Simulation summary

SnSiO4 (Pnc2)
functional: r²SCAN
electron effective mass: 0.30 mₑ

(10-10)-oriented wurtzite gallium arsenide surface, film thickness 7.0 Å
functional: PET-MAD-S 1.6 (machine-learned potential)
surface formation energy: 0.58 J/m²
experiment: GaAs (zinc-blende, F-43m): surface energy 0.86 J/m² ((110) face)

Mg3Pr (Fm-3m)
functional: MACE-MPA-0 (machine-learned potential)
remark: not the ground state
G_VRH: 26.24 GPa
modulus of elasticity (Hill average): 64.17 GPa
C11: 61.22 GPa
C12: 27.21 GPa
C44: 35.10 GPa
VRH Poisson's ratio: 0.223

orthorhombic germanium monosulfide (Pnma), two-dimensional structure, 1 layer thick
functional: rev-vdW-DF2
ionization potential (IP): 5.13 eV
experiment: GeS (orthorhombic (GeS-type, Pnma)): ionisation energy 5.7 eV (photoemission)

wurtzite gallium nitride (P63mc), neutral missing Ga atom, 36 atoms per supercell
functional: GGA-PBE
total spin magnetic moment of the cell: 3.001 μB
max. atomic spin moment ms: 0.450 μB

(110)-oriented MoNi surface (P4/mmm), film thickness 9.2 Å
functional: SevenNet-l3i5 (machine-learned potential)
surface formation energy: 2.17 J/m²

(11-20)-oriented alpha-calcium digermanide surface, film thickness 8.0 Å
functional: GGA-PBEsol
surface formation energy: 0.94 J/m²

In2GaSb3 (Pm)
functional: r²SCAN
unit cell dimension a: 7.880 Å
length of lattice vector b: 4.533 Å
c: 11.12 Å

RuIrO4 (P-421m), neutral Ru-on-Ir antisite, 24-atom cell, from the pure elements
functional: TPSS
remark: doubtful: it includes the strain energy of another functional's geometry
defect formation energy: -0.79 eV

ScRuB (P31m), neutral missing Ru atom, 27-atom host supercell, chemical potentials taken from the elemental phases
functional: GGA-PBEsol
defect formation energy: 2.03 eV

(010)-oriented TaNbO5 surface (P21/m), film thickness 3.9 Å
functional: GGA-PBE
⟨dNN⟩: 1.853 Å
height difference between the highest and lowest nuclei in the film: 2.221 Å
minimum nearest-neighbour distance: 1.818 Å

GeNiSi (F-43m), (110) surface, 5.9 Å film
functional: GGA-PBE
near-Fermi-level density of states (DOS, window half-width ≈ 0.2 eV): 0.565 states/eV per atom